Computed values

According to MACE-MPA-0 (machine-learned potential), TiNbPd4 [#12] has a formation energy of -0.52 eV/atom.

According to HSE06 hybrid DFT, Nb3MoN3 [#71] (remark: doubtful: it includes the strain energy of another functional's geometry) has a formation energy of -0.92 eV/atom.

At the r2SCAN meta-GGA level, MgHgZn2Se2S2 [Cm] shows a formation energy of -0.88 eV/atom.

According to HSE06 hybrid DFT, TiZnCd2 [#123] has a formation energy of 0.03 eV/atom.

According to PBEsol+D3(BJ), C6H14N4O4S2 [P-1] (remark: doubtful: it includes the strain energy of another functional's geometry) has a formation energy of -0.48 eV/atom.

At the DFT (PBEsol) level, TaNb6WC4 [P3m1] shows a formation energy of -0.52 eV/atom.

At the MS2 level, ScHf3C2Te2 [P-6m2] (remark: doubtful: it includes the strain energy of another functional's geometry) shows a formation energy of -0.92 eV/atom.

At the HSE06 hybrid DFT level, Y4InGaN2 [P-6m2] shows a formation energy of -1.14 eV/atom.

At the r2SCAN meta-GGA level, AuGaS2 [#84] shows a formation energy of -0.52 eV/atom.

At the DFT (PBEsol) level, RuCo3Si8 [Cmmm] shows a formation energy of -0.51 eV/atom.

According to rev-vdW-DF2, As4SeS2 [R-3m] has a formation energy of -0.11 eV/atom.

According to DFT-LDA, Ir2I5Br [Cm] has a formation energy of -0.55 eV/atom.

At the r2SCAN meta-GGA level, SnClI3 [P63mc] (remark: doubtful: it includes the strain energy of another functional's geometry) shows a formation energy of -0.73 eV/atom.

At the DFT (PBEsol) level, Ti4IrNiAl6 [#44] shows a formation energy of -0.52 eV/atom.

At the DFT-LDA level, PdBiSn [#160] (remark: doubtful: it includes the strain energy of another functional's geometry) shows a formation energy of -0.11 eV/atom.

According to RPA@PBEsol, Au2PdAg [Fm-3m] (remark: doubtful: it includes the strain energy of another functional's geometry) has a formation energy of -0.06 eV/atom.

According to r²SCAN+rVV10, Hf3Mn3Ru4Ir2 [#123] has a formation energy of -0.60 eV/atom.

According to r2SCAN meta-GGA, Mn4NiAl5 [P4/mmm] (remark: doubtful: it includes the strain energy of another functional's geometry) has a formation energy of -0.38 eV/atom.

At the r2SCAN meta-GGA level, Mn3FeCo2Ni6 [#25] (remark: doubtful: the cell isn't fully relaxed) shows a formation energy of -0.14 eV/atom.

At the optB88-vdW level, LaTlSe2 [#166] shows a formation energy of -1.50 eV/atom.

At the MACE-MPA-0 (machine-learned potential) level, Hf2Re3Fe [#166] shows a formation energy of -0.35 eV/atom.

At the r2SCAN meta-GGA level, La2NiLiGe4 [Amm2] shows a formation energy of -0.77 eV/atom.

According to SCAN+rVV10, tetragonal Ru2Si3 [P-4c2] (remark: doubtful: it includes the strain energy of another functional's geometry) has a formation energy of -0.64 eV/atom.

At the HSE06 hybrid DFT level, Y2AlSi [#38] (remark: doubtful: it includes the strain energy of another functional's geometry) shows a formation energy of -0.78 eV/atom.

At the optB88-vdW level, Fe3Pt12Al [#123] (remark: not the ground state; doubtful: it includes the strain energy of another functional's geometry) shows a formation energy of -0.28 eV/atom.

At the DFT (PBEsol) level, SrTaO3 [#140] shows a formation energy of -2.94 eV/atom.

At the PET-OMAD-S (machine-learned potential) level, Ag6AsPSe8 [#6] shows a formation energy of -0.05 eV/atom.

According to DFT-LDA, FeAlGe [#107] has a formation energy of -0.20 eV/atom.

At the HSE06 hybrid DFT level, Ni2Cu4Al9 [#164] (remark: doubtful: it includes the strain energy of another functional's geometry) shows a formation energy of -0.37 eV/atom.

According to DFT-LDA, K2SnBr6 [#87] has a formation energy of -1.49 eV/atom. Experiment gives K2SnBr6 (P21/c) a formation enthalpy of -1214 kJ/mol (at 298 K, by solution calorimetry).

According to r2SCAN meta-GGA, SrMg2Cd6 [#71] has a formation energy of -0.14 eV/atom.

At the PET-OMat-S (machine-learned potential) level, CoSi2 [#12] shows a formation energy of -0.36 eV/atom. When CoSi2 (Fm-3m) is measured, the formation enthalpy is -99 kJ/mol, or -0.342 eV/atom (298 K).